First-principles data

tetragonal GaMnCu$_2$Te$_4$ [I$\bar{4}$] (+1.6% biaxial strain in the (001) plane) was studied in PBEsol, where its cell volume per atom equals 26.6 Å^3/atom.
Within PET-OMat-S (machine-learned potential), tetragonal VTaO$_4$ [P$\bar{4}$2$_1$m] is found to have an incompressibility of 209 GPa.
Within MACE-MPA-0 (machine-learned potential), tetragonal NdLaNa$_2$O$_4$ [I$\bar{4}$m2] (+3% uniaxial strain along [110]) is found to have a cell volume per atom of 16.3 Å^3/atom.
Experimentally, unstrained InCo2Fe (Fm-3m) has a volume of 11.67 Å³/atom (diffraction). Heusler InCo$_2$Fe (-1% uniaxial strain along [111]) was studied in PBEsol, where its cell volume per atom equals 12.7 Å^3/atom.